Calculated properties

Calculations on BiCaO2Br (No. 12) with r2SCAN yield a conduction-band effective mass of 0.52 m_e.

In the lab, Br (Cmce) shows a volume of 31.89 Å³/atom (5 K, diffraction). With r2SCAN+rVV10, we obtain for Br (Immm) a mean atomic volume of 29.2 Å3/atom.

With HSE06+D3(BJ), we obtain for C14H20CuF12N2O2 (No. 13) a calculated band gap of 3.79 eV.

Calculations on Mo2Nb2CN3 (No. 156) (+2.4% uniaxial strain along [0001]) with r2SCAN yield a cell parameter a of 2.905 angstrom, a c-axis lattice parameter of 11.78 angstrom, a mass per unit volume of 8.331 g/cm^3, a nearest-neighbor distance averaged over all atoms of 2.185 angstrom, a smallest first-neighbour distance of nitrogen of 2.145 angstrom and a longest N bond length in the first coordination shell of 2.358 angstrom.

With r2SCAN, we obtain for PtCo3Fe4 (No. 139) a magnetic moment of 2.18 μ_B/atom.

Calculations on MgY2Pd3 (P4/mmm) with r2SCAN+SOC (remark: doubtful: the k-mesh, or the interpolation on it, may be too coarse) yield a D(E) averaged from about 0.2 eV below to about 0.2 eV above EF of 0.445 states/eV per atom.

Calculations on Ga4NiCo2Y (No. 166) (-1.5% uniaxial strain along [0001]) with HSE06 yield a D(E) averaged from about 0.2 eV below to about 0.2 eV above EF of 0.370 states/eV per atom, a strain energy Es of 1.609 meV atom⁻¹ and a uniaxial stress (+ tensile, − compressive) of -2.214 GPa.

Calculations on Sn2Pb2SSe3 (No. 99) with optB88-vdW yield a formation energy per atom of -0.63 eV atom⁻¹.